Calculated properties

Crystal & Symmetry & System & Functional & Result & experiment \\
\hline
Al$_{2}$Co$_{4}$Ir & No. 160 & - & PBEsol+DMFT & largest paramagnetic-state d-shell local moment at long times 0.891 μ_B; largest instantaneous d-shell moment m$_{inst}$ 1.640 μ_B; quasiparticle mass renormalisation 1.990 & - \\
ferroelectric perovskite TiCdO$_{3}$ & No. 33 & - & HSE06 & calculated E$_{g}$^dir 3.820 eV & TiCdO3 (Pnma): band gap = 2.8 eV (powder, diffuse reflectance) \\
In$_{4}$Al$_{2}$Ba$_{3}$ & No. 12 & at 6 GPa & r2SCAN+SOC & electronic DOS in a window of about ±0.2 eV centered on the Fermi energy 0.442 states/eV per atom & - \\
NbV2P & Cmcm & -1% biaxial strain in the (001) plane & r2SCAN & lattice parameter along the a axis 3.268 angstrom; cell parameter along the b axis 9.133 angstrom; length of lattice vector c 7.413 angstrom; volumetric mass density 6.778 g/cc; mean NN distance 2.406 angstrom; minimum distance from V to its nearest neighbors 2.357 angstrom & - \\